Q: What does r2SCAN give for monoclinic PdPt₂AsTe [P2₁/m, #11]?
A: The mean atomic volume is 19.3 Å³ per atom.

Task: estimate the r2SCAN result for rock-salt InAs [Fm-3m].
Answer: mean atomic volume 22.9 Å³ per atom
As measured, InAs (F-43m) has a volume of 27.79 Å³/atom (diffraction).

Q: What does PBEsol give for rhombohedral ordered Mg₀.₅Zn₀.₅In₂Se₄ [R3m, #160]?
A: The mean atomic volume is 25.2 Å³ per atom.

Task: estimate the PBEsol result for monoclinic HfNbCoSi₂ [C2/m, #12] (+3% isotropic strain within the (010) plane).
Answer: mean atomic volume 14.9 Å³ per atom